When Co2As2O7 (space group Cm) is calculated with r²SCAN+U, the cell volume per atom is 11.9 Å³ per atom. Experiment gives Co2As2O7 (P-1) a volume of 11.81 Å³/atom (295 K, diffraction).
We ran HSE on Lu₂CdS₄ (space group Fd3̄m, cubic) and found that its calculated E_g^dir is 2.14 eV. In the lab, it shows a band gap of 2.5 eV (powder, 300 K, optical).
We ran r²SCAN on RbKMn₂P₂ (space group P4mm, tetragonal) and found that its maximum magnetic moment on an individual atom is 3.92 μ_B, its μ_0M is 0.00 T and its ferromagnetic stabilization energy relative to the lowest competing magnetic order is -440 meV per magnetic atom.
When MoSCl (space group F4̄3m, cubic) is calculated with GGA-PBE, the cell volume per atom is 19.6 Å³ per atom.
We ran GGA-PBE on LuBeSi (space group P6₃/mmc, hexagonal) and found that its shear modulus is 87.1 GPa and its modulus of elasticity is 202 GPa.
When Ac2GeI2 (space group R-3m) is calculated with r²SCAN+rVV10, the ρ_calc is 6.29 g/cm^3, the ΔE vs. competing phases is -19 meV per atom and the cohesive energy E_c is 4.39 eV atom⁻¹.
When HgSe (space group Pnma, orthorhombic) is calculated with optB86b-vdW, the heat of formation is -0.11 eV atom⁻¹. In the lab, HgSe (F-43m) shows a formation enthalpy of -59.5 kJ/mol, or -0.308 eV/atom (298 K).
When RbHo(SO₄)₂ (space group P3̄m1, trigonal) is calculated with r²SCAN (remark: 4f levels left out), the calculated band-gap energy is 6.06 eV.
When NiSnAs (space group Pmn2₁, orthorhombic) is calculated with r²SCAN, the ρ_calc is 7.64 g/cm^3, the ΔE vs. competing phases is 30 meV per atom, the cohesive energy E_c is 3.79 eV atom⁻¹ and the density of states at the Fermi level is 0.28 per eV per atom.
When Sn2Sb4Te5 (space group R-3m) is calculated with GGA-PBE, the ρ_calc is 6.24 g/cm^3, the ΔE vs. competing phases is 6 meV per atom, the cohesive energy E_c is 2.81 eV atom⁻¹ and the density of states at the Fermi level is 0.028 per eV per atom.
We ran r²SCAN on TbAu₃Cd₃ (space group Fmm2, orthorhombic) and found that its cell volume per atom is 20.3 Å³ per atom.
We ran a study of an altermagnet's splitting in HSE06 (with r²SCAN+U's k-mesh correction) on Rh2O3(II)-type Fe2O3 (space group Pbcn) and found that its mean altermagnetic spin-splitting energy calculated with the HSE06 hybrid functional is 0.046 eV.